Simulation summary

reaction Al(N(CH3)2)3* → Al(N(CH3)2)2* + N(CH3)2* on Al-terminated Al3Ti(110) by r2SCAN+rVV10//rev-vdW-DF2 (remark: the same calculation in rev-vdW-DF2 missed its lab check; the saddle has no imaginary mode on a rigid slab; the barrier may be too low, as DFT didn't follow the whole path) -> E_TS − E_IS, with the adsorbed reactant as initial state 0.78 eV, transition-state level on the energy profile, with the gas-phase reactant as zero -2.07 eV
InGaZnO4 in P2/m, Li on Zn's site next to a vacancy of O, with its cations ordered, on the O site with 3 In + 1 Zn neighbours at a mean 2.12 Å, net spin 1 μB at charge 0 and 0 μB at charge -1 by HISS + one-dimensional multiphonon theory with HSE06 coupling (remark: one charge is never the lowest (negative U); such values missed their lab check badly, and real capture can be far faster) -> electron capture cross section by direct multiphonon emission at 300 K for the defect in charge state 0 4.4e-14 cm²
monoclinic ZrO2 in P21/c, Cl on O's site, in its lowest form at each charge by DFT (r2SCAN) (remark: one charge would lose its carrier to a band; not checked against measurements) -> ε(0/-1) − E_v 4.21 eV, pressure derivative of the (0/-1) level position above the valence-band maximum 16 meV/GPa, ∂(E_CBM − ε(0/-1))/∂P -16 meV/GPa
non-crystalline In–Ga–Zn oxide with [In]:[Ga]:[Zn] = 1:2:1, O atom (neighbours Ga at 1.79 Å (which has 4 O), In at 2.08 Å (5 O), In at 2.31 Å (6 O); 2.77 Å from the defect) at an O vacancy holding one H (charge -1; as H on metal; the missing O was bonded to 1 In and 2 Ga; nearest metals Ga at 1.9 Å, In at 2.5 Å, Ga at 2.7 Å, In at 3.0 Å and In at 3.6 Å) by DFT (r2SCAN) (remark: such values missed their lab check; a learned potential made the glass; metals trap two of the electrons, and in HSE06 such forms are almost never as stable as charge +1; includes a lasting rearrangement of the glass; the sign means little, as η is near 1) -> ¹⁷O quadrupole coupling constant (C_Q) 4.85 MHz, electric-field-gradient (EFG) asymmetry η 0.97
gas-phase reaction BCl2(NEt2) → BCl2(NHEt) + C2H4 by ωB97M(2)//PBE0-D3(BJ) (remark: not checked against measurements) -> ΔrH(298 K) 82.2 kJ mol⁻¹
ScGe in Cmcm, axis convention c < a < b by RPBE -> lattice parameter along the a axis 4.066 Å, b-axis length 10.226 Å, unit-cell edge length c 3.820 Å; vs measured: a = 4.007, b = 10.06, c = 3.762 Å (powder, diffraction, on the paper's own axes)
gallium-doped Si3Ge (P-4m2) containing 2.5×10²⁰ cm⁻³ of substitutional Ga_Ge (2.08% of that sublattice), ordered alloy phase, periodic dopants in the neutral charge state, undoped r2SCAN lattice vectors, spin-orbit effects omitted by DFT (r2SCAN) (remark: not checked against measurements) -> energy of the conduction valley at 0.33 of the way from Γ to Z relative to the band edge (undoped host) 0.189 eV, change on doping in the energy of the conduction valley at 0.33 of the way from Γ to Z relative to the band edge -0.006 eV
P21/m AuAl(010) under a thin melt-quenched TiN layer, layer of 44 atoms per nm², mean of 2 samples, 160 Å² surface cell, cell with β = 92° by PBEsol + Boltzmann transport (remark: the same calculation in r2SCAN missed its lab check on pure metals; a learned potential made the layer; so thin a layer can crystallize, which makes the result depend on the cell; a wider cell would probably scatter more) -> complement of the specularity parameter, 1 - p (0 for specular scattering) 0.683, Δρ·d per surface, thick-film limit, averaged over current directions 13.71 μΩ cm nm, surface-scattering contribution to the resistivity–thickness product per surface, thick-film limit, current along [100] 17.05 μΩ cm nm, added resistivity times thickness per surface of a thick film (current perpendicular to [100]) 10.36 μΩ cm nm
isolated Fe⁰–W⁰ atom pair, lowest of the calculated electronic states by scalar-relativistic r2SCAN -> energy of the next electron configuration found above the lowest at 1.4 Å separation 0.14 eV, energy of the next electron configuration found above the lowest at 1.5 Å separation 0.16 eV, energy of the next electron configuration found above the lowest at 1.6 Å separation 0.18 eV, energy of the next electron configuration found above the lowest at 1.8 Å separation 0.33 eV, energy of the next electron configuration found above the lowest at 2 Å separation 0.51 eV
amorphous Si3N4 with 4.3 NH2 and 4.3 NH per 100 Å² of surface, reaction N-H* + Mo(NtBu)2(NMe2)2 → N-Mo(NtBu)2(NMe2)* + HNMe2 (Mo(NtBu)2(NMe2)2 = bis(tert-butylimido)bis(dimethylamido)molybdenum), simulation cell cross-section 2.33 nm² by HSE06-D3(BJ)//r2SCAN+rVV10 (remark: not checked against measurements; its edge-sharing tetrahedra may be unusually reactive; one patch of a glass that a learned potential made; the gaseous product is hardly bound there; the slab has a lower form) -> reaction energy to the adsorbed products, relative to the separated reactants -0.84 eV
gas-phase reaction RuI2 → RuI + I by CCSD(T)//PBE0-D3(BJ) (remark: not checked against measurements; spin-orbit coupling is treated only roughly; the program warned about an electronic state) -> BDE_298 272.7 kJ mol⁻¹
bond cleavage in adsorbed SiHCl3 yielding SiHCl2* + Cl* on the Mo/Si termination of tetragonal MoSi2(110) by RPBE//rev-vdW-DF2 (remark: not checked against measurements) -> reaction energy for separately adsorbed reactants and products -0.05 eV
*NH2N → *NHN + *H over Ir(211) by RPBE//rev-vdW-DF2 -> E_TS − E_IS, with the adsorbed reactant as initial state 0.95 eV
N(CH3)2* dissociation into CH3NCH2* + H* on ScSi(010) (Sc/Si termination, c < a < b setting) by rev-vdW-DF2 -> d_TS(C-H), breaking bond 1.92 Å, abs(ν_imag) at the TS, rigid slab 599 cm⁻¹, net QTAIM charge on the adsorbate in the transition state -0.89 e, ZPE(TS) − ZPE(reactant state) -0.19 eV
GaF3(01-12) (5-fold-coordinated site), reaction Ga(NMe2)2* + F* + Ga(NMe2)3(g) → Ga(NMe2)3* + GaF(NMe2)2(g) at a top Ga atom (originally bonded to 5 F), 2.01 nm^2 surface supercell by rev-vdW-DF2//r2SCAN+rVV10 (remark: not checked against measurements; a state may be metastable) -> reaction energy of ligand uptake -0.46 eV
GeSi3 in P-4m2, Pb on Ge's site, an ordered alloy by hybrid DFT (HSE06) (remark: this method missed its lab check) -> only thermodynamically stable charge state 0.00 e
non-crystalline In–Ga–Zn oxide with [In]:[Ga]:[Zn] = 5:1:3, Zn atom (bonded to 4 O; 3.02 Å from the defect) at interstitial H (charge -1; as H on metal; nearest metals In at 1.9 Å, In at 2.1 Å, Ga at 2.2 Å, Zn at 3.0 Å and Zn at 3.1 Å) by LAK on r2SCAN geometries (remark: such values missed their lab check; a learned potential made the glass; usually not the lowest form at this charge) -> ⁶⁷Zn quadrupolar coupling constant C_Q -22.3 MHz
c-Si, B_{Si} center, charge state -1, free-carrier scattering neglected, defect concentration 1 × 10²⁰ cm⁻³ by HSE06 (partly with r2SCAN force constants) + T-matrix and Boltzmann transport (remark: the same calculation in r2SCAN missed its lab check on dopants that give free carriers) -> lattice thermal conductivity at 300 K with a boundary scattering length of 20 nm 15.3 W m⁻¹ K⁻¹, lattice thermal conductivity at 300 K with a boundary scattering length of 100 nm 34.2 W m⁻¹ K⁻¹, lattice thermal conductivity at 300 K with a boundary scattering length of 1000 nm 67.8 W m⁻¹ K⁻¹
gaseous GeCl3(OtBu), name: (tert-butoxy)trichlorogermane by r2SCAN-D4//ωB97X-D3(BJ) (remark: not checked against measurements) -> vertical ionization potential 9.96 eV, vertical electron affinity EA_v 0.27 eV, EA (adiabatic) 1.71 eV, first VDE of the corresponding monoanion 3.27 eV
isolated Tc⁰–Hg⁰ atom pair, lowest electronic state found, relative to the separated-atom limit by scalar-relativistic r2SCAN (remark: not checked against measurements; r2SCAN's free Tc atom has a configuration that isn't the lowest in CCSD(T)) -> pair potential V(r) at r = 1.8 Å 10.22 eV, pair potential V(r) at r = 2 Å 4.160 eV, pair potential V(r) at r = 2.2 Å 1.299 eV, pair potential V(r) at r = 2.4 Å 0.109 eV, pair potential V(r) at r = 2.6 Å -0.305 eV
OH-terminated a-SiO2, 4.1 OH/nm², etch step (*O)3Si(OH) + HF(g) + HF(g) → (*O)2SiF(OH) + *OH + HF(g) (HF breaking the Si-O back bond, with a second HF as the proton's relay), starting geometry around one Si atom: Si-O bonds of 1.60, 1.63, 1.64 and 1.64 Å, in a cell of 1.45 nm² by ωB97M-V//r2SCAN+rVV10 with a CCSD(T) cluster correction (remark: r2SCAN+rVV10 missed its lab check on barriers; one patch of a glass that a learned potential made; one site of one small amorphous model; the surface is metastable, as it has a lower form) -> barrier height measured from the adsorbed state 1.21 eV, transition-state energy relative to the separated reactants 0.34 eV, backward barrier from the adsorbed product state 1.53 eV
baddeleyite-type HfO2, B_{i} center, charge +3, atom: Hf with 7 O at 2.02 to 2.28 Å and 1 B at 2.36 Å, 2.4 Å from the defect by HSE06 ΔSCF on r2SCAN geometries (remark: such values missed their lab check, which had only other elements; the frozen core may make Hf's shifts 10 to 20% too large) -> Hf 4f core-level binding energy shift from the defect-free crystal 1.00 eV
MoF6/RuAl(110) adsorption system with a bare substrate, non-dissociative adsorption, θ = 1.00 nm⁻² by r2SCAN+rVV10 (remark: this method missed its lab check; partly dissociated, with a bond stretched by over 18%; at best metastable, as a reacted form is lower in r2SCAN+rVV10) -> adsorption energy, negative when adsorption is favourable -3.25 eV
W_Ga+F near the a-SiO2/a-InGaZnO4 interface (model 2), 2.5 Å deep in a-InGaZnO4, measured from interface 1 by hybrid DFT (HSE06) (remark: one site in one model) -> net spin polarization N↑ − N↓ in charge state +2 0.00 μB
isolated B⁰–Pd⁰ atom pair, lowest electronic state found, relative to the separated-atom limit by scalar-relativistic LDA (remark: not checked against measurements) -> pair potential V(r) at r = 1.5 Å -4.012 eV
NH2 adsorbed on bare CoSi2(111), ending in a Si-Co-Si trilayer, coverage 0.91 per nm², intact by rev-vdW-DF2 (remark: not checked against measurements) -> adsorption energy, negative when adsorption is favourable -3.58 eV
wurtzite GaN in P63mc, Ru_{Ga} center, charge +1, atom: Ga with 4 N at 1.93 to 1.98 Å, 3.2 Å from the defect by r2SCAN ΔSCF (remark: such values missed their lab check, which had only other elements) -> Ga 2p core-level binding energy shift from the defect-free crystal 0.39 eV, initial-state component of the gallium 2p XPS chemical shift, referenced to the defect-free host 0.47 eV, final-state contribution to the Ga 2p core-level shift relative to the perfect crystal -0.08 eV
isolated N⁰–Cl⁰ atom pair, lowest electronic state found, relative to the separated-atom limit by scalar-relativistic LDA (remark: not checked against measurements) -> pair potential V(r) at r = 1.4 Å -3.528 eV
the (10-17)[1-210] symmetric tilt grain boundary in hcp Ru by DFT (r2SCAN) (remark: this method missed its lab check) -> grain boundary energy 1.738 J/m2, ΔV/A 0.24 Å
gas-phase DEA reaction ReO3(NH2) + e⁻ → ReO2(NH2)⁻ + O by ωB97M-V//ωB97X-D3(BJ) (remark: not checked against measurements) -> E_th (thermochemical, 0 K) 3.97 eV
zirconium-doped R3m InGaZnO4 with a dopant concentration of 1.4×10²¹ cm⁻³ (11.1% of the zinc sites), gallium and zinc occupying different crystal layers, neutral dopant superlattice, r2SCAN cell parameters of the undoped host, SOC excluded by TASK on r2SCAN geometries (remark: not checked against measurements) -> number of free electrons donated by each dopant atom 2
Ru2Al3 in I4/mmm, C substituting for Al in an off-center position, 4e sublattice of Al by DFT (r2SCAN) -> ΔV_rel, 245-site supercell -3.0 Å³, nearest defect atom–Ru distance 2.05 Å, off-centre displacement of the C defect atom from its site 0.92 Å